First-principles data

With GFN1-xTB (tight binding), we obtain for a free-standing 2D crystal of WMoSe4 a conduction-band effective mass of 0.58 m0.
With rev-vdW-DF2, we obtain for Zn2PBr (#160) (+2% biaxial strain in the (0001) plane) an energy relative to the unstrained structure of 6.935 meV/atom and an average in-plane normal stress (+ tensile, − compressive) of 2.212 GPa.
Calculations on magnesium orthogermanate (#227) (+2% biaxial strain in the (110) plane) with AM05 (remark: doubtful) yield a harmonic mean of the directional hole effective masses of 0.932 m0.
Calculations on FeRu (P4/mmm) with DFT-PBE (remark: doubtful; without LO-TO splitting) yield a top zone-centre optical mode of 162 cm⁻¹.
Calculations on Lu2CrN2O2 (#187) (at 3 GPa) with MS2 yield a V/N of 11.9 Å³/atom.
With AM05, we obtain for TaNiSi (#216) a mean density of states in a window of roughly ±0.2 eV centred on EF of 0.720 states/eV per atom, a ⟨vF⟩ of 3.881 10⁵ m/s, a G_VRH of 81.66 GPa, a Hill-averaged Young's modulus of 216.6 GPa, a C11 of 314.7 GPa and a C12 of 153.6 GPa.
Calculations on Al2InGaO6 (#146) with DFT-PBEsol (remark: without LO-TO splitting) yield a top zone-centre optical mode of 678 cm⁻¹.
Calculations on AlPb2VO6 (#38) with DFT (LDA) yield a harmonic mean of the directional hole effective masses of 0.408 m0.
With DFT-PBEsol, we obtain for calcite (calcium carbonate) a harmonic mean of the directional hole effective masses of 2.457 m0.
Calculations on BeCd2ZnSe4 (#6) with mBJ yield a conduction-band effective mass of 0.20 m0.
With DFT-PBEsol, we obtain for indium (#229) a V/N of 25.7 Å³/atom. Measurements on In (I4/mmm) find a volume of 26.14 Å³/atom (diffraction).
Calculations on CuGaSSe (Pmm2) with DFT-PBE yield a length of lattice vector a of 3.857 angstrom, a lattice parameter b of 3.913 angstrom, a lattice constant c of 5.578 angstrom, a crystallographic density Dx of 4.818 g/cm³, an average nearest-neighbor distance of 2.353 angstrom and a shortest S–X distance (X in the first shell) of 2.296 angstrom.
Calculations on Cr2Ti2C3Si (#156) with DFT (LDA) yield an E_form of -0.45 eV atom⁻¹.
Calculations on Ti3V2N5 (#166) with DFT-r2SCAN yield a V/N of 9.2 Å³/atom.
With MACE-MPA-0+D3(BJ) (machine-learned potential), we obtain for Hf2SSe3 (#156) a G_VRH of 24.80 GPa, a Hill-averaged Young's modulus of 59.79 GPa, a C11 of 122.8 GPa, a C12 of 18.15 GPa, a C13 of 6.83 GPa and a C33 of 40.48 GPa.
Calculations on SrAg2ZrSn2 (R3m) (+0.8% biaxial strain in the (0001) plane) with AM05 yield a V/N of 25.5 Å³/atom.
With DFT-PBEsol, we obtain for Cd3MnTe4 (#25) an E_form of -0.27 eV atom⁻¹.
With PET-OMat-S (machine-learned potential), we obtain for NaCl-type lanthanum nitride a V/N of 18.7 Å³/atom. In the lab, it shows a volume of 18.30 Å³/atom (diffraction).
With DFT-HSE06, we obtain for LaAlTa2O8 (#5) (+1% biaxial strain in the (100) plane) a calculated VBM–CBM gap of 4.97 eV.
Calculations on chalcopyrite magnesium silicon nitride with DFT-PBEsol yield a frequency of the lowest Γ-point optical mode (negative values denote imaginary frequencies) of 292.0 cm⁻¹, a direction-averaged optical dielectric constant of 4.482, a static refractive index n(0) averaged over directions of 2.117 and an extraordinary minus ordinary refractive index of 0.077.
With DFT-PBEsol, we obtain for NiHgF3 (Pm-3m) a magnetization M of 0.41 μB per atom.
With PBE0@PBE, we obtain for SnSi2O6 (#21) (at 10 GPa) a calculated VBM–CBM gap of 5.56 eV.
With PBE+D3(BJ), we obtain for PtSSe (P63mc) a V/N of 19.7 Å³/atom.
Calculations on GaBNSb (#187) with DFT-PBEsol (remark: doubtful) yield a mean density of states in a window of roughly ±0.2 eV centred on EF of 0.023 states/eV per atom.
Calculations on half-Heusler ErNiSb (#216) (-2.25% biaxial strain in the (001) plane) with DFT-PBEsol yield a ⟨vF⟩ of 0.506 10⁵ m/s, a spin polarization near the Fermi level of -92.80 %, a largest atomic spin magnetic moment of 2.640 μB and an average in-plane normal stress (+ tensile, − compressive) of -5.166 GPa.
Calculations on thortveitite-type indium germanate (#12) (+2% uniaxial strain along [010], other dimensions held) with DFT-PBEsol yield a harmonic mean of the directional hole effective masses of 1.254 m0, an energy relative to the unstrained structure of 2.389 meV/atom and a uniaxial stress (tension positive) of 3.353 GPa.
Calculations on CaTi2SnO6 (#225) with MACE-MPA-0 (machine-learned potential) (remark: without LO-TO splitting) yield a top zone-centre optical mode of 833 cm⁻¹.
With MACE-MPA-0 (machine-learned potential), we obtain for In6NAs5 (P3m1) (remark: without LO-TO splitting) a top zone-centre optical mode of 509 cm⁻¹.
Calculations on clinopyroxene magnesium metagermanate (#15) (at 4.5 GPa) with PBEsol+D3(BJ) yield a harmonic mean of the directional hole effective masses of 1.880 m0.
Calculations on NbWAl10 (#149) with PET-OMat-S (machine-learned potential) yield a V/N of 15.8 Å³/atom.
Calculations on Mg4N (#221) with PBE+D2 yield an E_form of -0.23 eV atom⁻¹.
Calculations on IrPtSi2 (#31) (-2.25% uniaxial strain along [010]) with PET-OMat-S (machine-learned potential) yield a V/N of 14.7 Å³/atom.